DFT results

1. Cu-Co-Pt-Ni compound Cu₃Co₂PtNi₂ (#69): LDA magnetic moment per atom 0.55 μ_B/atom
2. LuFeNSe (#123): PBEsol (remark: not the ground state) magnetic moment per atom 0.77 μ_B/atom
3. Ru-Co-Ag-Al compound Ru₃CoAgAl₄ (#42): PBEsol magnetic moment per atom 0.23 μ_B/atom
4. Mn2CoMg (F-43m): r²SCAN+rVV10 (remark: not the ground state) magnetic moment per atom 2.16 μ_B/atom
5. vanadium manganese gallium carbide (V₃MnGa₂C₂) (#156): optPBE-vdW magnetic moment per atom 0.32 μ_B/atom
6. iron aluminum selenide (FeAlSe₃) (#36): HSE06 magnetic moment per atom 0.20 μ_B/atom
7. scandium copper oxide (ScCu₂O₄) (#88): HSE06 magnetic moment per atom 0.14 μ_B/atom
8. Sn-Fe compound SnFe₃ (#221): WC magnetic moment per atom 1.61 μ_B/atom [expt.: SnFe3 (P63/mmc): net moment = 1.7 μB/atom (at 2 K, by SQUID magnetometry, on a single crystal)]